r²SCAN+SOC run on ZrWMoS6, neutral Mo-on-S antisite (next to 2 Mo and 1 W) in a sheet, 27-atom cell, from the pure elements finished: energy of formation = 3.59 eV
GGA-PBEsol run on elpasolite Cs2NaLaCl6 (Fm-3m) finished: E_f = -2.19 eV per atom; vs measured: formation enthalpy -2391 kJ/mol, or -2.478 eV/atom (ideal cryolite (elpasolite), cubic, single crystal, 298 K, solution calorimetry with thermochemical cycle)
PET-OMat-S (machine-learned potential) run on CaZnGe (P63/mmc) finished: atomic volume = 21.8 Å3/atom
PET-OMat-S (machine-learned potential) run on Sr2Ir2Si (C2/c) finished: wavenumber of the lowest-lying optical phonon at the Brillouin zone centre (negative if imaginary) = 56.87 cm^-1
GGA-PBEsol run on Hf3TiPd2 (P4mm), (110) surface, 6.8 Å film finished: DOS within ~0.2 eV of E_F = 1.186 states/eV per atom
GGA-PBEsol run on La3Pd2Si2N3 (I4/mmm), (100) surface, 7.7 Å film finished: surface energy γ = 1.28 J/m^2
LAK run on rutile vanadium dioxide (P42/mnm) finished: DOS within ~0.4 eV of E_F = 0.430 states/eV per atom, spin polarisation near the Fermi level = 99.86 %, highest spin magnetic moment among all atomic sites = 1.122 μ_B
r2SCAN meta-GGA run on TaRh2Al, slab cut parallel to the (110) plane, about 10 Å thick finished: DOS within ~0.2 eV of E_F = 0.651 states/eV per atom